crystal  space group  system  theory  remark  calculated smallest direct gap [eV]  experiment
Cd1 Mg1 S1 Se1  #109  -  hybrid DFT (HSE06)  -  2.041  -
MgSO4  I-4  -  DFT (r2SCAN)  -  6.379  -
RbKMg2As2  P4mm  -  DFT (r2SCAN)  -  1.716  -
Pb3 Se1 Te2  #164  -  TASK  -  1.525  -
YTlSe2  P63/mmc  +2% biaxial strain in the (0001) plane, other dimensions held  WC  -  1.857  -
chalcopyrite AgAlS₂  -  -  DD-PBE0  -  3.396  band gap = 3.19 eV (the energy of the direct band-edge exciton, at 300 K, by thermoreflectance spectroscopy, on a single crystal)
Cd2 Hg1 S4 Zn1  #160  +2% uniaxial deformation along [11̄00]  HLE17  -  1.495  -
GaSbSSe3  P1  -  hybrid DFT (HSE06)  -  2.311  -
Cd1 Cu1 Na1 S2  #156  -  WC  doubtful: the gap is so narrow that the bands may be crossed or inverted  0.065  -
As1 Ga1 In3 P3  #6  at 6 GPa  DFT (r2SCAN)  -  1.267  -
C3 Si2 Ti1  #156  +0.5% (101̄0) biaxial strain  DFT (r2SCAN)  -  1.487  -
alpha-WO₃  #130  +3% axial strain along [110] at fixed cross-section  DSH  -  2.570  unstrained WO3 (P21/c): smallest direct gap = 3.5 eV (direct optical gap, photoelectrochemical)
Al5 As1 N2 P2  #119  at 6 GPa  DD-PBE0  -  2.538  -
Al1 As2 Bi1 In2  #8  lattice fixed to that of In₂AlAs₂Sb  PBEsol0  -  0.655  -
Ba1 Bi1  #187  -  hybrid DFT (HSE06)  doubtful: the gap is so narrow that the bands may be crossed or inverted  0.819  -
Mg1 O3 Sn1  #167  -  GW (G₀W₀@PBE)  -  3.883  -
RbBeP  P63/mmc  -  LMBJ  -  2.236  -
In1 Na1 S2  #160  -  DD-PBE0  -  3.044  -
antiperovskite Mg₃NBi  -  at 20 GPa  DFT (r2SCAN)  -  1.311  -
S7 Te1 Zr4  #160  lattice fixed to that of Sn₄S₇Te  HISS  -  1.018  -
Rb2LiAgThO4  Cm  -  PBEsol0+SOC  -  4.833  -
Ba1 S3 Sn1  #167  -  MS1  -  0.503  -
β-GaS  P63/mmc  +3% uniaxial strain along [11-20]  DFT (LDA)  -  1.166  unstrained GaS (P63/mmc): smallest direct gap = 2.83 eV (single crystal, 298 K, peak position, possibly excitonic, reflection peak)
NaCa2SbO  P4/mmm  on the lattice of NaCa2AsO  B3PW91  -  1.584  -
Si3 Sn1  #59  -1.5% (010) biaxial strain  evGW0@r²SCAN  -  0.797  -
C1 Si1  #187  -0.5% uniaxial deformation along [112̄0]  vdW-DF3-opt1  -  1.823  unstrained C1 Si1 (cubic, F-43m): smallest direct gap = 6.0 eV (300 K)
Ca1 O3 Ti1  #148  -  PBE0+SOC  -  6.202  Ca1 O3 Ti1 (orthorhombic perovskite, Pnma): smallest direct gap = 3.5 eV (Gamma-Gamma, approximate)
Na2LaBiTeS3  Pm  -0.5% uniaxial strain along [001]  GW (G₀W₀@r²SCAN)  -  2.945  -
Ga1 In1 Mg4 N8 P2  #6  -  r²SCAN+D3(BJ)-ATM  -  2.728  -
Ba3 O7 Sn2  #65  -  DD-RSH-CAM  -  4.931  -
Zr2Pt2PbSi  R3m  -  hybrid DFT (HSE06)  -  1.669  -
I4 K1 Na1 Tl2  #10  -  GW (G₀W₀@r²SCAN)  -  4.476  -